Computed values

compound	space group	system	functional	remark	result	experiment
hexagonal TaAu<sub>5</sub>	P-62m	-	HSE06	-	electronic DOS in a window of about ±0.2 eV centered on the Fermi energy 0.275 states/eV per atom	-
Pd5PbAs	P4/mmm	-0.8% biaxial strain in the (001) plane	PBEsol	doubtful	electronic DOS in a window of about ±0.2 eV centered on the Fermi energy 0.407 states/eV per atom; E(ε) − E(0) 1.302 meV/atom	-
gamma′-Ni<sub>3</sub>Al	-	biaxially strained by -2% in the (001) plane	OFR2	-	electronic DOS in a window of about ±0.2 eV centered on the Fermi energy 0.728 states/eV per atom; ⟨v<sub>F</sub>⟩ 2.696 10⁵ m/s; spin polarization near E<sub>F</sub> -52.14 %; largest local magnetic moment (spin contribution) 0.281 μB	unstrained Ni3Al (cubic Cu3Au type (L1_2), Pm-3m): ordered moment 0.075 μB (for Ni, magnetisation)
hexagonal Pt<sub>2</sub>In	P6<sub>3</sub>/mmc	under 5 GPa pressure	vdW-DF3-opt2	-	electronic DOS in a window of about ±0.2 eV centered on the Fermi energy 0.286 states/eV per atom	-
orthorhombic FeSnPb	Ima2	lattice fixed to that of RuSnPb	PBEsol	-	electronic DOS in a window of about ±0.2 eV centered on the Fermi energy 0.939 states/eV per atom; spin polarization near E<sub>F</sub> -47.78 %; largest local magnetic moment (spin contribution) 2.157 μB	-
Pd8Cu	I4/mmm	-	HSE03	-	electronic DOS in a window of about ±0.2 eV centered on the Fermi energy 1.039 states/eV per atom	-
cubic VIr<sub>3</sub>	Pm-3m	-	LDA (VWN)	-	electronic DOS in a window of about ±0.2 eV centered on the Fermi energy 0.573 states/eV per atom; ⟨v<sub>F</sub>⟩ 4.684 10⁵ m/s	-
NbRhCo4	F-43m	spins parallel	AM05	-	electronic DOS in a window of about ±0.2 eV centered on the Fermi energy 1.661 states/eV per atom; spin polarization near E<sub>F</sub> -59.00 %; largest local magnetic moment (spin contribution) 1.281 μB	-
rhombohedral ordered Mg<sub>0.5</sub>Zn<sub>0.5</sub>La<sub>2</sub>Ag	R-3m	+1% strain along the [0001] axis, no transverse cell relaxation	r²SCAN	-	electronic DOS in a window of about ±0.2 eV centered on the Fermi energy 1.046 states/eV per atom; E(ε) − E(0) 0.680 meV/atom; uniaxial stress (tension positive) 0.766 GPa	-
rhombohedral SrSc<sub>2</sub>FeO<sub>6</sub>	R-3	-	WC	-	electronic DOS in a window of about ±0.2 eV centered on the Fermi energy 0.549 states/eV per atom; spin polarization near E<sub>F</sub> -100 %; largest local magnetic moment (spin contribution) 1.627 μB	-
tetragonal ScTa<sub>2</sub>Al<sub>4</sub>	I4/mmm	-	HISS+SOC	-	electronic DOS in a window of about ±0.2 eV centered on the Fermi energy 0.253 states/eV per atom	-
rhombohedral Zr<sub>2</sub>V<sub>2</sub>C<sub>3</sub>N	R-3m	lattice fixed to that of Ti<sub>2</sub>V<sub>2</sub>C<sub>3</sub>N	r2SCAN+SOC	-	electronic DOS in a window of about ±0.2 eV centered on the Fermi energy 0.365 states/eV per atom	-
hexagonal TaW<sub>2</sub>C<sub>2</sub>	P6<sub>3</sub>/mmc	-	LAK	-	electronic DOS in a window of about ±0.2 eV centered on the Fermi energy 0.489 states/eV per atom	-
Ir2NiCu2Al5	Cm	+1.5% biaxial strain in the (010) plane	HSE12s	-	electronic DOS in a window of about ±0.2 eV centered on the Fermi energy 0.300 states/eV per atom	-
trigonal Ti<sub>3</sub>SbO<sub>2</sub>	P-3m1	under 9 GPa pressure	r²SCAN	-	electronic DOS in a window of about ±0.2 eV centered on the Fermi energy 0.748 states/eV per atom	-
tetragonal NbIrGa<sub>5</sub>	P4/mmm	-	LAK	-	electronic DOS in a window of about ±0.2 eV centered on the Fermi energy 0.444 states/eV per atom	-